{"compound": "Mg2PdNi", "space_group": "P4/mmm", "system": "Cd incorporated on the Mg sublattice, 1 out of 16", "method": "r2SCAN+SOC", "density of electronic states g(E) within roughly 0.4 eV on either side of the Fermi level [states/eV per atom]": 0.353}
{"compound": "GaAlS2Se", "space_group": "Cm", "system": "Cd substituting for Al, 1 in 6", "method": "DFT-HSE06", "substitution energy [eV]": 2.17}
{"compound": "BaSb2", "space_group": "I41/amd", "method": "SOGGA", "volume [Å3/atom]": 31.1, "measured": "BaSb2 (P21/m): volume = 35.13 Å³/atom (diffraction)"}
{"compound": "Nb5AsTe2", "space_group": "P1", "system": "dopant pair: middle", "method": "r2SCAN+SOC", "density of electronic states g(E) within roughly 0.4 eV on either side of the Fermi level [states/eV per atom]": 0.575}
{"compound": "Ca2CuGe2", "space_group": "C2/m", "system": "(010) surface, 4.3 Å film", "method": "DFT-PBEsol", "vacuum work function [eV]": 2.97}
{"compound": "Hf2TiTe6", "system": "neutral Ti on the Te site (next to 3 Hf) in a sheet, pure-element reservoirs, 27-atom supercell", "method": "SOGGA", "remark": "doubtful: it includes the strain energy of another functional's geometry", "E_f [eV]": 3.55}
{"compound": "KCrS2", "space_group": "R3m", "system": "Pt substituting for Cr, 1 in 7", "method": "DFT-r2SCAN", "net magnetic moment of the simulation cell (spin only) [μB]": 17, "maximum local spin moment [μB]": 2.939}
{"compound": "Au2SnBi", "space_group": "Pmmn", "method": "DFT-PBEsol", "formation enthalpy [eV atom⁻¹]": -0.14}
{"compound": "TiNb3Al8", "space_group": "Cm", "method": "MS-PBEl", "remark": "doubtful: it includes the strain energy of another functional's geometry", "formation enthalpy [eV atom⁻¹]": -0.37}
{"compound": "In2Al2SeS3", "space_group": "Cm", "method": "DFT (LDA)", "calculated electronic band gap [eV]": 0.00}
{"compound": "LuBiO3", "space_group": "Cc", "method": "SG4", "calculated largest eigenvalue gap in the neighborhood of the Fermi level [eV]": 2.786, "calculated gap between the highest occupied and lowest unoccupied levels [eV]": 2.786}
{"compound": "Cu3Mo2O9", "space_group": "P-1", "method": "r2SCAN+rVV10", "maximum local spin moment [μB]": 0.699, "measured": "Cu3Mo2O9 (monoclinic P2_1/m, P21/m): ordered moment = 0.5 μB (for Cu, 1.6 K, neutron powder diffraction)"}
{"compound": "In3AlSb4", "space_group": "C2/m", "method": "DFT-PBEsol", "volume [Å3/atom]": 26.3}
{"compound": "(001) NbCoSi surface", "space_group": "P4/nmm", "system": "t_film = 6.2 Å", "method": "DFT-PBEsol", "density of electronic states g(E) within roughly 0.2 eV on either side of the Fermi level [states/eV per atom]": 0.734}
{"compound": "(110) Ta3NbC surface", "space_group": "C2/m", "system": "t_film = 9.4 Å", "method": "DFT-r2SCAN", "density of electronic states g(E) within roughly 0.2 eV on either side of the Fermi level [states/eV per atom]": 0.824}
{"compound": "enargite-type Cu3PSe4", "system": "Pb incorporated on the Cu sublattice (site 1 of 2), 1 out of 12", "method": "r2SCAN+rVV10", "substitution energy [eV]": 0.82}
{"compound": "RbGeBr2I", "space_group": "P21/m", "system": "neutral missing Rb atom, pure-element reservoirs, 30-atom supercell", "method": "DFT-r2SCAN", "E_f [eV]": 4.63}
{"compound": "Rb2O4ICl", "space_group": "C2/m", "method": "MACE-MPA-0 (machine-learned potential)", "arithmetic mean of the Voigt and Reuss shear moduli [GPa]": 8.80, "isotropic Young's modulus in the Voigt–Reuss–Hill (VRH) scheme [GPa]": 22.81, "frequency of the highest optical mode at Γ in the computed cell [cm-1]": 750.5, "mixing energy relative to RbO2Cl and RbO2I in the Cmcm structure [meV atom⁻¹]": 33.18, "Hill-averaged Poisson ratio": 0.297, "speed of sound (longitudinal, polycrystalline) [km s⁻¹]": 2.908}
{"compound": "CaMgIn", "space_group": "P4/nmm", "system": "(100) surface, 8.9 Å film", "method": "BEEF-vdW", "calculated electronic band gap [eV]": 0.00}
{"compound": "TaRu2", "space_group": "I41/amd", "method": "PET-OMAD-S (machine-learned potential)", "formation enthalpy [eV atom⁻¹]": -0.25}
{"compound": "(110) Mg2Rh surface", "space_group": "I4/mmm", "system": "t_film = 8.9 Å", "method": "r2SCAN+rVV10", "vacuum work function [eV]": 4.15}
{"compound": "(100) SrIr2SnSb surface", "space_group": "P4/nmm", "system": "t_film = 6.6 Å", "method": "HSE12s", "vacuum work function [eV]": 3.75}
{"compound": "(101) Sc2BiO2 surface", "space_group": "I4/mmm", "system": "t_film = 7.0 Å", "method": "HSE12", "remark": "doubtful", "density of electronic states g(E) within roughly 0.2 eV on either side of the Fermi level [states/eV per atom]": 0.175}
{"compound": "HfZrO4", "space_group": "Pmn21", "method": "DFT-r2SCAN", "average distance d_avg from Zr to the 9 nearest atoms [Å]": 2.271}